DFT results

## cubic BaMoO₃
SevenNet-l3i5 (machine-learned potential) results
volume: 14.3 Å^3/atom

## ideal beta-cristobalite GeO₂ [Fd3̄m, no. 227], under biaxial strain of +2% in the (110) plane, other dimensions fixed
PBE+D3(BJ) results
theoretical band-gap energy: 1.87 eV
experiment: unstrained GeO2 (rutile, P42/mnm): band gap = 4.6 eV

## ordered Sc₀.₈In₀.₂N [R3̄m, no. 166]
PBEsol results
minimum optical phonon frequency ω_min at the Γ point (imaginary modes negative): 100.4 1/cm

## h-WO₃ [P6/mmm, no. 191], -1.6% axial strain in the [0001] direction
HSE06@PBE results
theoretical direct gap Eg,dir: 2.936 eV
experiment: unstrained WO3 (P21/c): smallest direct gap = 3.5 eV (direct optical gap, photoelectrochemical)

## CoPtNiSi6 [P3m1]
LDA results
near-Fermi-level density of states (DOS, window half-width ≈ 0.2 eV): 0.193 states/eV per atom

## Ru₃IrCo₃ [P3m1, no. 156], -3% axial strain in the [0001] direction
PET-OMat-S (machine-learned potential) results
volume: 12.6 Å^3/atom

## cubic Y2O3 [Ia-3], at 12 GPa
SevenNet-0 (machine-learned potential) results
volume: 14.2 Å^3/atom
experiment: Y2O3 (Ia-3) at ambient pressure: volume = 15.07 Å³/atom (298 K, diffraction)

## Li₄MnSb₂ [I4/mcm, no. 140]
PBE results
highest spin moment of any atom: 3.580 Bohr magnetons

## CoNiSi₄ [R3̄m, no. 166]
PET-OMat-S (machine-learned potential) results
volume: 13.0 Å^3/atom

## Ag₂ZrWS₆ [R3, no. 146]
PBE results
conduction-band effective mass: 0.51 m₀

## Ti4S7Te [Pm], -1% biaxial strain in the (001) plane
PBE+D3(BJ) results
volume: 19.1 Å^3/atom

## hcp Cd [P63/mmc]
PBE results
near-Fermi-level density of states (DOS, window half-width ≈ 0.2 eV): 0.307 states/eV per atom
average Fermi velocity: 11.66 10⁵ m/s

## TiTaRuCo [P4mm]
PET-OMat-S (machine-learned potential) results
formation energy from the elements: -0.40 eV/atom

## RuCo₃Si₄ [R3, no. 146], under biaxial strain of +2% in the (0001) plane, other dimensions fixed
LDA results
total magnetic moment per atom: 0.07 μ_B/atom

## Ag₂PbSnSe₄ [I4̄, no. 82]
HSE06@PBE results
theoretical band-gap energy: 1.11 eV

## marcasite-type OsP₂ [Pnnm, no. 58], -0.8% axial strain in the [010] direction
HSE03 results
theoretical band-gap energy: 1.25 eV
experiment: unstrained OsP2 (Pnnm): band gap = 1.13 eV (powder, 298 K, diffuse reflectance)

## NaLiAg₂In₄S₈ [C2, no. 5], under biaxial strain of +4.5% in the (001) plane, other dimensions fixed
PBE results
theoretical direct gap Eg,dir: 1.054 eV

## TaMoS₂Se₂ [P3m1, no. 156]
rev-vdW-DF2 results
DOS at EF: 0.499 states/eV per atom

## PdCoNi₂ [P6̄m2, no. 187]
TPSS results
near-Fermi-level density of states (DOS, window half-width ≈ 0.2 eV): 1.202 states/eV per atom
average Fermi velocity: 2.840 10⁵ m/s
spin polarisation near the Fermi level: -70.67 %
highest spin moment of any atom: 1.804 Bohr magnetons

## ordered PtSi₀.₅Ge₀.₅ [Pmc2₁, no. 26], +1% isotropic strain within the (001) plane
PBE results
longest Pt–X distance (X = first-shell neighbor): 3.019 angstrom
strain perpendicular to the (001) plane: -0.962 %

## FeNi₂Sn₃ [Cmmm, no. 65]
PBE results
volume: 17.7 Å^3/atom

## K₄AlTaCl₁₂ [R3̄m, no. 166]
HSE06@PBE results
theoretical band-gap energy: 2.89 eV

## ordered Zn₀.₅Hg₀.₅S [P4̄m2, no. 115], +1.5% axial strain in the [100] direction
Stillinger-Weber (force field) results
volume: 22.4 Å^3/atom

## CdZnW2O8 [P2], +4.5% shear strain between [001] and [010]
PBE results
theoretical band-gap energy: 2.91 eV